Simulation summary

formula & symmetry & case & theory & remark & result & measured \\
\hline
rock salt lanthanum phosphide & - & - & LDA & - & average volume per atom 26.2 Å^3/atom & volume = 27.34 Å³/atom (diffraction) \\
Ga2CrTeO8 & Cmmm, no. 65 & ε_biax = +2.4% in the (001) plane & r2SCAN & - & net magnetization 0.17 μB per atom & - \\
Zr5W3 & P4/mmm, no. 123 & - & MN15-L & - & DOS near EF (about ±0.2 eV) 1.407 states/eV per atom & - \\
NbW8 & I4/mmm, no. 139 & ε_biax = +1.5% in the (001) plane & PBEsol & - & average volume per atom 16.2 Å^3/atom & - \\
C6H12N2O8 & P-1, no. 2 & - & PET-OMat-S+D3(BJ) (machine-learned potential) & - & average volume per atom 8.8 Å^3/atom & volume = 8.99 Å³/atom (120 K, diffraction) \\
KCO2H & Cmcm, no. 63 & ε_biax = -2% in the (100) plane & r2SCAN & - & median optical transition energy E_med 13.16 eV; strain energy per atom 1.560 meV atom⁻¹; mean in-plane stress (negative in compression) -0.670 GPa & - \\
tetragonal LaVO4 & I41/amd & +2.25% biaxial strain in the (001) plane & HSE06 & - & unit-cell edge length a 7.628 Å; unit-cell parameter c 6.450 Å; density ρ 4.492 g/cc; mean nearest-neighbour distance 1.842 Å; minimum distance from La to its nearest neighbors 2.518 Å; maximum first-shell La–neighbour separation r_max 2.549 Å & unstrained LaVO4 (I41/amd): a = 7.458, c = 6.542 Å (X-ray diffraction) \\
A15 V3Ir & Pm-3n, no. 223 & ε_biax = +2.4% in the (110) plane & optB86b-vdW & doubtful & DOS near EF (about ±0.2 eV) 0.769 states/eV per atom & - \\
Fe3PtNi4 & C2/m, no. 12 & - & TM & doubtful: it includes the strain energy of another functional's geometry & formation energy per atom -0.10 eV atom⁻¹ & - \\
WMo2S4Te2 & P3m1, no. 156 & - & r2SCAN & - & theoretical E_gap 0.00 eV & - \\
Hf2ZrWNi2Si6 & Cm, no. 8 & - & r2SCAN & - & formation energy per atom -0.40 eV atom⁻¹ & - \\
Co6Al & R-3, no. 148 & - & PET-OMat-S (machine-learned potential) & - & lowest optical-branch frequency at the BZ center (negative for an imaginary mode) -44.05 cm-1 & - \\
TlSbF6 (thallium hexafluoroantimonate) & R-3, no. 148 & - & LDA & - & electron band mass 1.22 m₀ & - \\
KBaHgSb & P4_2/mmc, no. 131 & - & LDA & doubtful: it includes the strain energy of another functional's geometry & total energy with respect to the F-43m-ordered phase 16.26 meV atom⁻¹ & - \\
Fe4CoRh & F-43m, no. 216 & - & PBEsol+SOC & - & DOS near EF (about ±0.2 eV) 1.377 states/eV per atom; maximum local spin moment 2.152 μ_B; maximum magnitude of the site-projected orbital moment 0.128 μ_B & - \\
VTaSiC3 & P3m1, no. 156 & uniaxial [1-100] strain of -0.5% & CHGNet 0.3.0 (machine-learned potential) & - & average volume per atom 12.0 Å^3/atom & - \\
brookite titanium dioxide & - & - & GLLB-SC & - & theoretical Eg^dir 4.369 eV & band gap = 3.2 eV (brookite) \\
CsRb3Gd4O8 & R-3m & - & MACE-MPA-0 (machine-learned potential) & - & bulk modulus B 74 GPa & - \\
Co2PtNi3 & P3m1 & -1.2% biaxial strain in the (0001) plane & AM05 & - & net magnetization 0.93 μB per atom & - \\
In3Al2P3As2 & R3m, no. 160 & at a pressure of 1 GPa & r2SCAN & - & average volume per atom 24.2 Å^3/atom & - \\
Ni4Au2Ag3 & C2/m, no. 12 & keeping the Pd4Au2Ag3 lattice & HSE06 & doubtful: the cell isn't fully relaxed & theoretical E_gap 0.00 eV & - \\
CoCu & Pm-3m, no. 221 & at a pressure of 10 GPa & MEAM (force field) & - & average volume per atom 11.0 Å^3/atom & - \\
CoPt2Cu3 & Pmmm & - & r2SCAN & - & Poisson's ratio νH in the Hill approximation 0.341; aggregate compressional wave velocity VP 4.579 km/s; polycrystalline shear wave velocity 2.248 km/s; elastic-constant Debye temperature TD 321.0 K & - \\
C7H4BrNO & P2_1, no. 4 & at a pressure of 4 GPa & HSE06+D3 & - & theoretical Eg^dir 3.472 eV & - \\